DFT results

Formula & Symmetry & System & Method & Remark & Result & expt. \\
\hline
PbTiCO & P3m1 & - & optB88-vdW & - & enthalpy of formation -0.67 eV per atom & - \\
γ-GaSe & - & - & r²SCAN+D3(BJ) & - & harmonic mean of the directional hole effective masses 0.314 m₀ & GaSe (phase not stated): hole mass = 0.5 m_e (density-of-states, approximate value, p-type, Hall constant) \\
tetragonal Cs$_{2}$TaNbO$_{6}$ & P4/mmm & - & SevenNet-l3i5 (machine-learned potential) & - & bulk modulus 173 GPa & - \\
B82 Ni$_2$In & - & at 6 GPa & PBE & - & volume 13.5 Å3/atom & Ni2In (P63/mmc) at ambient pressure: volume = 12.97 Å³/atom (diffraction) \\
ordered Ta$_{0.25}$Nb$_{0.75}$C & P$\bar{6}$m2, #187 & +2.4% biaxial strain in the (0001) plane, other dimensions held & optB86b-vdW & doubtful & DOS within ~0.2 eV of E$_F$ 0.492 states/eV per atom & - \\
GaIn2BSb4 & Pm & - & PBE & - & volume 29.8 Å3/atom & - \\
bismuth nickel oxide (BiNiO$_3$) & R3c, #161 & - & PBE & - & lowest zone-centre optic mode frequency (negative when imaginary) 70.84 1/cm & - \\
TaO$_2$F & P4/mmm, #123 & - & PET-OMAD-S (machine-learned potential) & - & volume 15.1 Å3/atom & - \\
lanthanum aluminum oxide (La$_3$AlO$_6$) & Amm2, #38 & - & HSE06 & - & calculated band gap 4.50 eV & - \\
ordered NbAs$_{0.25}$P$_{0.75}$ & Cm, #8 & - & LDA & - & volume 15.7 Å3/atom & - \\
Ta$_3$VN$_4$O$_4$ & Cm, #8 & +3% uniaxial strain along [010] & RPBE & - & ΔE vs. the undeformed cell 9.400 meV atom⁻¹; uniaxial stress (+ tensile, − compressive) 7.535 GPa & - \\
FePtPdNi & P2/m & +4.5% uniaxial strain along [100] & r²SCAN+rVV10 & - & DOS within ~0.2 eV of E$_F$ 0.786 states/eV per atom; mean carrier speed at the Fermi energy 3.708 10⁵ m/s; spin polarisation near the Fermi level -58.43 %; largest local magnetic moment (spin contribution) 3.294 μ_B & - \\
Ta3Zr5Si8 & Pmm2 & - & PET-OMat-S (machine-learned potential) & without LO-TO splitting & highest Γ-point phonon frequency 366 1/cm & - \\
intermetallic YbMg$_2$Bi$_2$ & P$\bar{3}$m1, #164 & +2.4% biaxial strain in the (0001) plane & SevenNet-0 (machine-learned potential) & - & volume 31.5 Å3/atom & unstrained YbMg2Bi2 (P-3m1): volume = 29.57 Å³/atom (173 K, diffraction) \\
SmPd2Ga2 & I4/mmm & under uniaxial strain of -2.4% in the [100] direction, other dimensions fixed & r2SCAN & doubtful: the cells may be in different spin or electronic states, so their differences needn't come from the stated change & net spin moment 1.21 μ_B/atom & - \\
GeTe & - & sheet & rSCAN & - & conduction band minimum below the vacuum level 3.37 eV & - \\
Tl2CrMnCl6 & P4/mmm & - & PET-OMat-S (machine-learned potential) & - & elastic stiffness c44 15.25 GPa & - \\
Nb2S3Te & P3m1 & - & PBE+D3(BJ) & - & calculated density 5.615 g/cm3; ⟨d$_{NN}$⟩ 2.517 Å; a 3.378 Å; c 12.26 Å; ⟨d⟩ from the Nb site to its 6 NNs 2.550 Å & - \\
Pb2ZrTiO6 & P4/mmm & - & PBE & - & calculated lowest direct band-gap energy E$_{dir}$ 1.567 eV & - \\
BaHgOSe & Pm, #6 & - & SevenNet-l3i5 (machine-learned potential) & - & enthalpy of formation -1.28 eV per atom & - \\
Sc8InGaAl2N12 & P-1 & - & r2SCAN & doubtful & ε$_∞$ (isotropic average) 8.201; long-wavelength refractive index n$_∞$ averaged over polarisation directions 2.864 & - \\
titanium niobium silicide (TiNbSi$_4$) & P2$_1$/m, #11 & on the lattice of TiVSi4 & r2SCAN & - & ⟨d$_{NN}$⟩ 2.461 Å; ⟨d⟩ from the Nb site to its 10 NNs 2.626 Å & - \\
zinc oxide (ZnO) & - & -2% uniaxial strain along [11-20] & PBE & - & average transverse strain 0.695 % & - \\
zinc selenide (ZnSe) & - & on the lattice of ZnS & PBE & - & Hill-averaged shear modulus G$_H$ 24.62 GPa; modulus of elasticity (Hill average) 68.78 GPa; elastic stiffness c11 129.4 GPa; elastic stiffness c12 101.6 GPa; elastic stiffness c44 36.11 GPa & unstrained ZnSe (F-43m): shear modulus = 29.1 GPa, C12 = 49.8 GPa (298 K); unstrained ZnSe (cubic, F-43m): Young's modulus = 67.2 GPa, C11 = 89.5 GPa (single crystal, 300 K, ultrasonic); unstrained ZnSe (zinc blende, F-43m): C44 = 39.84 GPa \\